First-principles data

formula, symmetry, case, method, remark, computed bandgap [eV], observed
orthorhombic FeTe₂, -, -, GW (G₀W₀@r2SCAN), -, 0.6, "band gap = 0.92 eV (marcasite, polycrystal, thermal gap, from data above 600 K)"
trigonal Cs₃LiCu₂Br₈, P-3m1, -, HSE, -, 1.0, -
triclinic Sm₆IrBr₁₀, P-1, -, r2SCAN+rVV10, 4f levels left out, 0.2, -
AgIn2AsTe2, I-4m2, -, GW (G₀W₀@HSE06), -, 0.7, -
monoclinic Ag₃AsO₄, C2/c, -, GW (G₀W₀@r2SCAN), -, 1.6, "Ag3AsO4 (P-43n): band gap = 1.55 eV (powder, diffuse reflectance)"
Cu2MgSiSe4, I-42m, -, GW (G₀W₀@r2SCAN), -, 2.1, -
rhombohedral KPdF₆, R-3m, -, HSE, -, 1.0, -
triclinic V₂OF₅, P1, -, GW (G₀W₀@r2SCAN), -, 1.7, -
monoclinic Cu₂HgSiSeS₃, Cm, -, GW (G₀W₀@r2SCAN), -, 1.3, -
tetragonal SrCu₂O₂, I4₁/amd, on the r2SCAN structure, G₀W₀@PBE, -, 3.2, "optical gap = 3.34 eV (at an unstated temperature, by spectroscopic ellipsometry, on a polycrystal)"
tetragonal TiVPt₂, P4/mmm, -, r²SCAN, -, 0.0, -
monoclinic Ba₆Ge₂N, P2₁/c, -, r²SCAN, -, 0.7, -
AcPtSnO6, P-31c, -, HSE, -, 0.8, -
monoclinic La₂SiO₅, P2₁/c, -, GW (G₀W₀@r2SCAN), -, 6.9, "optical gap = 4.94 eV (undoped, indirect Tauc plot, diffuse reflectance)"
trigonal KHgCdF₆, P312, -, HSE, -, 0.7, -
GeSb2Te4, R3m, -, GW (G₀W₀@HSE06), -, 0.5, -
rhombohedral RaAgF₆, R-3m, -, HSE, -, 0.8, -
tetragonal ThOSe, P4/nmm, on the r2SCAN structure, "G₀W₀@r2SCAN, plus r2SCAN's shift by spin-orbit coupling", -, 1.8, "band gap = 1.65 eV (single crystal, single-crystal optical absorption)"
rhombohedral Y₇RuBr₁₂, R-3, -, HSE, -, 0.2, -
monoclinic Na₂UPuN₄, P2/m, -, r²SCAN, -, 0.8, -
orthorhombic BaLa₂In₂Se₇, Pbam, -, MS2, -, 1.1, -
B1 AgBr, -, on the r2SCAN structure, G₀W₀@HSE06, -, 2.9, band gap = 2.68 eV (indirect)
hexagonal La₃CuGeSe₇, P6₃, on the r2SCAN+rVV10 structure, G₀W₀@PBE, -, 2.3, "band gap = 2.0 eV (hexagonal, approximate value)"
tetragonal Ag₂HgGeS₄, I-42m, -, GW (G₀W₀@r2SCAN), -, 1.3, -
tetragonal AgIn₃P₂Se₂, P-4m2, -, GW (G₀W₀@r2SCAN), -, 1.0, -
monoclinic Sr₆ZnIr₂O₁₂, C2/m, -, HSE, -, 1.1, -
SrLaZn, I4mm, -, r²SCAN, -, 0.0, -
FeInZrS3, Cmcm, -, HSE, -, 0.3, -
monoclinic BiMnO₃, C2/c, -, r2SCAN0, -, 3.1, "band gap = 0.9 eV (monoclinic distorted perovskite, powder, soft X-ray emission and absorption)"
zuktamrurite (FeP₂), -, -, GW (G₀W₀@r2SCAN), -, 0.8, band gap = 0.4 eV (C18)
tetragonal CuPS₃, P4₂/mnm, -, GW (G₀W₀@r2SCAN), -, 2.4, "band gap = 2.2 eV (298 K, UV-vis diffuse reflectance)"
tetragonal KAg₂SbS₄, I-42m, on the r2SCAN+rVV10 structure, G₀W₀@PBE, -, 1.4, -